{"compound": "EuGe6C8", "space_group": "Imm2", "method": "PBE+U", "cell length a [angstrom]": 7.222, "lattice parameter b [angstrom]": 10.54, "lattice parameter c [angstrom]": 5.579}
{"compound": "NbWO4", "space_group": "P2_1/c", "method": "DFT (PBE)", "cell length a [angstrom]": 5.027, "lattice parameter b [angstrom]": 5.066, "lattice parameter c [angstrom]": 5.056, "volumetric mass density [g/cm3]": 8.790, "average nearest-neighbor distance [angstrom]": 2.035, "β (conventional cell) [°]": 91.19}
{"compound": "monoclinic LiYO2", "system": "(001) plane strained biaxially by +1.2%", "experiment": "LiYO2 (P21/c): a = 6.116, b = 6.189, c = 6.197 Å (structure determination, on the paper's own axes); unstrained LiYO2 (phase not stated): density 4.12 g/cm³", "method": "DFT (PBE)", "cell length a [angstrom]": 6.323, "lattice parameter b [angstrom]": 6.205, "lattice parameter c [angstrom]": 6.325, "volumetric mass density [g/cm3]": 3.975, "average nearest-neighbor distance [angstrom]": 2.007, "minimum first-shell distance around Li [angstrom]": 1.911}
{"compound": "yttrium niobate", "space_group": "P2_1/c", "system": "-2.4% uniaxial strain parallel to [001]", "experiment": "unstrained YNbO4 (C2/c): density 5.52 g/cm³", "method": "DFT (PBE)", "cell length a [angstrom]": 5.836, "lattice parameter b [angstrom]": 5.077, "lattice parameter c [angstrom]": 5.687, "volumetric mass density [g/cm3]": 5.143, "average nearest-neighbor distance [angstrom]": 2.018, "minimum first-shell distance around Nb [angstrom]": 1.949}
{"compound": "MnAs3O9", "space_group": "P-1", "method": "PBE+U", "cell length a [angstrom]": 5.344, "lattice parameter b [angstrom]": 7.609, "lattice parameter c [angstrom]": 10.74}
{"compound": "AgCoV3O8", "space_group": "Cm", "method": "PBE+U", "cell length a [angstrom]": 12.47, "lattice parameter b [angstrom]": 3.825, "lattice parameter c [angstrom]": 6.501, "β (conventional cell) [°]": 106.8}
{"compound": "InBNP", "space_group": "P3m1", "system": "under 8 GPa", "method": "DFT (PBEsol)", "cell length a [angstrom]": 3.273, "lattice parameter c [angstrom]": 5.604, "volumetric mass density [g/cm3]": 5.448, "average nearest-neighbor distance [angstrom]": 1.791, "minimum first-shell distance around N [angstrom]": 1.522, "first-shell N bond distance (max.) [angstrom]": 1.522}
{"compound": "A15 Nb3Pt", "space_group": "Pm-3n", "system": "under 6 GPa", "experiment": "Nb3Pt (Pm-3n) at ambient pressure: a = 5.155 Å, density 11.5 g/cm³", "method": "DFT (PBEsol)", "cell length a [angstrom]": 5.083, "volumetric mass density [g/cm3]": 11.98, "average nearest-neighbor distance [angstrom]": 2.617, "minimum first-shell distance around Pt [angstrom]": 2.842, "first-shell Pt bond distance (max.) [angstrom]": 2.842, "dilatation ΔV/V [%]": -2.509}
{"compound": "aluminum arsenide", "system": "-3% uniaxial strain parallel to [111]", "experiment": "unstrained AlAs (F-43m): density 3.73 g/cm³ (300 K); unstrained AlAs (zincblende, F-43m): a = 5.661 Å (298 K)", "method": "DFT (PBE)", "cell length a [angstrom]": 5.700, "volumetric mass density [g/cm3]": 3.658, "average nearest-neighbor distance [angstrom]": 2.445, "minimum first-shell distance around Al [angstrom]": 2.445, "first-shell Al bond distance (max.) [angstrom]": 2.476, "⟨ε_⊥⟩ [%]": 0.632}
{"compound": "beta-gallium selenide", "space_group": "P6_3/mmc", "experiment": "a = 3.755, c = 15.94 Å (hexagonal), density 5.03 g/cm³ (hexagonal)", "method": "rev-vdW-DF2", "cell length a [angstrom]": 3.789, "lattice parameter c [angstrom]": 16.10, "volumetric mass density [g/cm3]": 4.934, "average nearest-neighbor distance [angstrom]": 2.468}
{"compound": "Zr2TiVSi4", "space_group": "Pmm2", "system": "under 3 GPa", "method": "DFT (r2SCAN)", "cell length a [angstrom]": 3.604, "lattice parameter b [angstrom]": 7.369, "lattice parameter c [angstrom]": 4.790, "volumetric mass density [g/cm3]": 5.139, "average nearest-neighbor distance [angstrom]": 2.556, "minimum first-shell distance around V [angstrom]": 2.484}
{"compound": "La4O3S3", "space_group": "P2/m", "system": "under 3 GPa", "method": "DFT (PBEsol)", "cell length a [angstrom]": 6.529, "lattice parameter b [angstrom]": 3.873, "lattice parameter c [angstrom]": 8.095, "volumetric mass density [g/cm3]": 5.721, "average nearest-neighbor distance [angstrom]": 2.521, "minimum first-shell distance around S [angstrom]": 2.676}